Computed values

Formula, Symmetry, System, Method, Result, lab value
Ga2SbP, "I-42d, no. 122", -, HSE06, theoretical E_g (direct) 1.71 eV, -
Al4O3(AsO4)2, "P-1, no. 2", -, G₀W₀@r²SCAN (with r²SCAN's spin-orbit coupling added), "theoretical direct QP gap (G₀W₀+SOC) 6.30 eV; theoretical ΔE_g (direct minus fundamental, SOC-corrected G0W0) 0.05 eV", -
barium telluride (BaTe), "R-3m, no. 166", -, r²SCAN+rVV10, bulk modulus B 32 GPa, "BaTe (Fm-3m): bulk modulus = 34.1 GPa (298 K, isothermal)"
FeNi2Ir2, R-3m, (01-15) surface, r²SCAN, surface energy σ 2.1 J/m^2, -
barium technetium oxide (BaTcO3), "Pm-3m, no. 221", -, HSE06, theoretical E_g 2.7 eV, -
MnSn2S2Cl2, "C2/m, no. 12", (001)-oriented surface, r²SCAN+rVV10, surface energy σ 0.1 J/m^2, -
ZrGa3 intermetallic, "I4/mmm, no. 139", -, r²SCAN, average volume per atom 17 A^3/atom, volume = 17.21 Å³/atom (diffraction)
TiAg6Al2, I4/mmm, -, r²SCAN, average volume per atom 17 A^3/atom, -
yttrium scandium oxide (YScO3), "Ibca, no. 73", -, r²SCAN, rigidity modulus 74 GPa; Young's modulus 192 GPa, -
full-Heusler Co2MnGe, -, (210)-oriented surface, r²SCAN, WF 4.2 eV, -
Mn3Pd intermetallic, "Pm-3n, no. 223", -, r²SCAN, net spin moment 0.0 μB per atom, -
YSnO2F, "P4/nmm, no. 129", -, G₀W₀@r²SCAN (with r²SCAN's spin-orbit coupling added), "theoretical direct QP gap (G₀W₀+SOC) 3.98 eV; theoretical ΔE_g (direct minus fundamental, SOC-corrected G0W0) 0.45 eV", -
Y2C2Sb, "C2/m, no. 12", -, r²SCAN+rVV10, ρ 5.43 g/cm³; decomposition energy ΔE_d (compound minus competing phases) 108 meV per atom; cohesive energy per atom 6.09 eV atom⁻¹; N(E_F) 0.26 per eV per atom, -
lanthanum silicide (LaSi), "Cmcm, no. 63", (010)-oriented surface, RPBE, RPBE-calculated nitrogen adsorption energy ΔE_N* -0.79 eV, -
α-NaFeO2-type KBiS2, -, -, r²SCAN+rVV10, ρ 4.84 g/cm³; decomposition energy ΔE_d (compound minus competing phases) -74 meV per atom; cohesive energy per atom 3.36 eV atom⁻¹, -
forsterite (Mg2SiO4), "Pnma, no. 62", interstitial Na atom (Na_i), "the study of a defect (r²SCAN, against HSE06's band edges, with one trapped carrier's self-interaction removed)", "defect formation energy (DFE) with E_F at the center of the band gap, under defect-favoring growth conditions 0.89 eV; formation energy of interstitial Na at mid-gap, referenced to elemental Na 0.43 eV", -